Simulation summary

intermetallic Hf2Nb2NiPd (space group P4mm, tetragonal) by rMS-RPBEl (remark: doubtful: it includes the strain energy of another functional's geometry) → enthalpy of mixing ΔH_mix from the P4/nmm end members HfNbPd and HfNbNi 7.069 meV per atom
Cd4S3Se (space group Cm) by HISS → calculated smallest direct gap 2.302 eV
ordered In0.25Ga0.75N (space group P-43m, cubic), +2% uniaxial strain along [110] by GFN1-xTB (tight binding) → mean atomic volume 13.9 Å³ per atom
CsK4Cl5 (space group Immm), on the lattice of CsRb4Cl5 by DFT-r2SCAN → static dielectric constant ε_0 8.6
Al2CO (space group I-42d, tetragonal) by DFT (LDA) → calculated smallest direct gap 2.226 eV
In4Sb3Bi (space group P-43m), +3% biaxial strain in the (001) plane by MACE-MPA-0 (machine-learned potential) → energy relative to the unstrained structure 8.045 meV per atom, average in-plane stress (σ_xx + σ_yy)/2 (tensile > 0) 1.166 GPa
CsRbCaBrI3 (space group Imm2, orthorhombic) by DFT-PBEsol → electron band mass 0.33 m_0
Sc2O2S (space group P-3m1, trigonal) by DFT-HSE06 → calculated E_gap 3.19 eV
CaLa2PtO (calcium lanthanum platinum oxide) (space group P4/mmm, tetragonal) by SevenNet-l3i5 (machine-learned potential) → ΔE_f -1.49 eV atom⁻¹
intermetallic HfAgCu4 (space group F-43m, cubic) by DFT-HSE06 → lowest zone-centre optic mode frequency (negative when imaginary) 106.5 cm-1
SnPbSi2O8 (space group C2/m, monoclinic) by DFT-PBEsol → electron band mass 0.23 m_0
ilmenite-type LiNbO3, -1% biaxial strain in the (11-20) plane by DFT-PBEsol → calculated smallest direct gap 3.917 eV [experiment: unstrained LiNbO3 (R3c): smallest direct gap 4.12 eV (optical absorption)]
AgPbAsO4 (space group P-1) by DFT-PBEsol → ΔE_f -1.08 eV atom⁻¹
MoRu2Ni2 (space group I4mm), +1.5% shear strain between [001] and [110] by PET-OMat-S (machine-learned potential) → energy relative to the unstrained structure 1.468 meV per atom, shearing stress 2.383 GPa
SrHfO3 (strontium hafnium oxide) (space group C2/m, monoclinic) by r²SCAN+D3(BJ) (remark: without LO-TO splitting) → highest Γ-point phonon frequency 666 cm-1
ordered PbSe0.5S0.25Te0.25 (space group Cm, monoclinic), -1% uniaxial strain along [001] by DFT-PBEsol → mean atomic volume 28.8 Å³ per atom
intermetallic Ti2AlAg (space group P4/mmm, tetragonal) by MACE-MPA-0 (machine-learned potential) (remark: without LO-TO splitting) → highest Γ-point phonon frequency 265 cm-1
ordered Ta0.5Nb0.5As0.5P0.5 (space group Pmm2, orthorhombic) by DFT-HSE06 → K_0 202 GPa
LuWO4 (space group P2/c), +0.8% biaxial strain in the (010) plane by BEEF-vdW → calculated E_gap 0.00 eV
ordered ScZrSi1.5Ge0.5As2 (space group Fmm2, orthorhombic) by DFT (LDA) (remark: doubtful: it includes the strain energy of another functional's geometry) → ΔE_f -0.74 eV atom⁻¹
CdI2-type HfSe2 by rev-vdW-DF2 → mean atomic volume 24.9 Å³ per atom
marcasite-type OsP2 by PBEsol on HSE06 bands+SOC → directionally averaged hole mobility at 300 K 54.13 cm² V⁻¹ s⁻¹
TiZn2Si (space group P4/mmm), +1% biaxial strain in the (001) plane by DFT-r2SCAN → lowest zone-centre optic mode frequency (negative when imaginary) 153.9 cm-1
intermetallic LaIr3Cu2 (space group P6/mmm, hexagonal) by optB88-vdW → electronic DOS in a window of about ±0.2 eV centered on the Fermi energy 0.802 states/eV per atom
Rb2CsKAg4S4 (space group C2/m), +1% biaxial strain in the (100) plane by evGW0@r²SCAN → calculated smallest direct gap 1.288 eV
intermetallic MgAl5 (space group P-62m, hexagonal), on the lattice of MgGa5 by DFT-HSE06 (remark: doubtful) → electronic DOS in a window of about ±0.2 eV centered on the Fermi energy 0.371 states/eV per atom
AgPbCl3 (silver lead chloride) (space group Pm, monoclinic) by TASK → electron band mass 0.97 m_0
ordered Na2Al0.5In0.5I3 (space group C2/m, monoclinic) by DFT-r2SCAN → relative permittivity ε_r (electronic contribution, averaged over directions) 4.581, mean long-wavelength refractive index 2.140
Y2IrSi (yttrium iridium silicide) (space group Amm2, orthorhombic), +1% uniaxial strain along [001] by DFT-r2SCAN → electronic DOS in a window of about ±0.2 eV centered on the Fermi energy 0.627 states/eV per atom, mean magnitude of the group velocity on the Fermi surface 3.289 10⁵ m/s, energy relative to the unstrained structure 0.409 meV per atom, stress along the uniaxial loading direction (positive for tension) 0.680 GPa
shcherbinaite (V2O5), +1.5% biaxial strain in the (100) plane by r²SCAN+D3(BJ) → lowest zone-centre optic mode frequency (negative when imaginary) 68.17 cm-1, relative permittivity ε_r (electronic contribution, averaged over directions) 5.061, mean long-wavelength refractive index 2.250 [experiment: unstrained V2O5 (Pmmn): electronic permittivity 4, refractive index 2.42]
Ge7S2Se2Te3 (space group C2/m) by optB88-vdW → ΔE_f -0.24 eV atom⁻¹
YTe (yttrium telluride) (space group P4/nmm, tetragonal) by DFT-HSE06 → calculated E_gap 0.00 eV [experiment: YTe (Fm-3m): band gap 0 eV (a metal, no gap)]